As4 O12 Si1 (No. 65)
functional: r²SCAN
net moment: 0.0 μB/atom

B1 scandium mononitride
functional: r²SCAN
bulk modulus: 213 GPa
experimental value: bulk modulus = 221 GPa (powder, synchrotron XRD in a diamond anvil cell to 53.9 GPa)

LaCmAu2 (No. 11)
functional: r²SCAN
density: 12.28 g/cm³
energy above competing phases: 17 meV/atom
cohesive energy: 4.48 eV/atom
states at Fermi level: 0.71 per eV per atom

Mn2 Nb1 Si1 (No. 225)
functional: r2SCAN+rVV10
density: 7.77 g/cm³
energy above competing phases: 204 meV/atom
cohesive energy: 4.90 eV/atom
states at Fermi level: 0.67 per eV per atom

Ir1 S4 Sn1 (No. 12)
functional: r2SCAN+rVV10
net moment: 0.0 μB/atom

ZnF2 (Pbcn)
functional: r2SCAN+U
theoretical band gap: 4.4 eV
experimental value: ZnF2 (P42/mnm): band gap = 7.0 eV

Ag2CdGeO4 (P-1)
functional: r²SCAN
theoretical band gap: 0.5 eV

Ca1 O2 V1 (No. 166)
functional: r2SCAN+U
density: 4.40 g/cm³
energy above competing phases: 26 meV/atom

Fe8 Pd1 Rh3 (No. 123)
functional: r²SCAN
remark: the magnetic order is undecided
net moment: 2.3 μB/atom

B3 H2 Hg1 (No. 69)
functional: r2SCAN+rVV10
density: 4.98 g/cm³
energy above competing phases: 114 meV/atom
cohesive energy: 4.01 eV/atom
states at Fermi level: 0.14 per eV per atom

Mo2 N3 W1 (No. 12)
functional: r²SCAN
volume: 11 Å³/atom

Cu1 O8 V3 (No. 2)
functional: r²SCAN
shear modulus: 38 GPa
Young's modulus: 94 GPa